Simulation summary

Calculations on Zr₂CoNaF₁₁ (space group C2/m) with PBE+U yield a maximum spin magnetic moment on a single atom of 2.820 μ_B.

With PBEsol, we obtain for SnSiC₂ (space group P-4m2) (+0.5% (100) biaxial strain) a c of 4.742 Å, a theoretical density of 5.461 g/cm³, a mean nearest-neighbor separation of 1.986 Å, a shortest Si–X distance (X in the first shell) of 1.930 Å, a maximum first-shell Si–neighbour separation r_max of 1.936 Å and an out-of-plane strain ε_⊥ for the (100) orientation of -0.196 %.

Calculations on CuLaOS (space group P4/nmm) (+1% (001) biaxial strain) with PBEsol (remark: without LO-TO splitting) yield a highest-frequency Γ mode without LO–TO splitting of 456 cm⁻¹.

Calculations on TaHf₂C₃ (space group C2/m) (C2/m-ordered, unlike-pair fraction 44%) with r2SCAN+rVV10 (remark: doubtful: it includes the strain energy of another functional's geometry) yield an E − E(C2/m order, 50% unlike pairs) of -7.249 meV per atom.

With r2SCAN, we obtain for GeSi₅ (space group Cm) (+2.4% (001) biaxial strain) (remark: doubtful) an E_strained − E_unstrained of 15.25 meV per atom.

With MACE-MPA-0 (machine-learned potential), we obtain for SnCd₇ (space group P4/mmm) a V/N of 23.6 Å^3/atom.

Calculations on PdSiC (space group F-43m) with PBEsol yield a density of states within about 0.2 eV of the Fermi energy of 0.470 states/eV per atom and a mean carrier speed at the Fermi energy of 5.142 10⁵ m/s.

With revPBE, we obtain for Sn₂SrPbO₆ (space group I-42m) a reciprocal of the direction-averaged inverse hole effective mass of 1.570 m0.

With rVV10, we obtain for WS₃ (space group P-42₁m) a calculated minimum direct band gap of 1.034 eV.

Calculations on HfCrC₂ (space group R-3m) with SevenNet-0 (machine-learned potential) yield a Voigt–Reuss–Hill shear modulus of 110.3 GPa, an aggregate Young's modulus Y (VRH) of 277.5 GPa, an elastic stiffness coefficient c11 of 305.6 GPa, an elastic stiffness coefficient c12 of 102.5 GPa, an elastic stiffness coefficient c13 of 143.6 GPa and an elastic stiffness coefficient c33 of 343.5 GPa.

Calculations on FeAl (space group Pm-3m) (+2% biaxial strain in the (110) plane) with MEAM (force field) yield a V/N of 12.7 Å^3/atom. Experimentally, unstrained FeAl (Pm-3m) has a volume of 12.32 Å³/atom (diffraction).

Calculations on Sr2ZrRuO6 (space group I4/m) (+3.6% biaxial strain in the (001) plane) with WC yield a density of states within about 0.2 eV of the Fermi energy of 0.272 states/eV per atom, a spin polarization near the Fermi level of -92.76 % and a maximum spin magnetic moment on a single atom of 1.327 μ_B.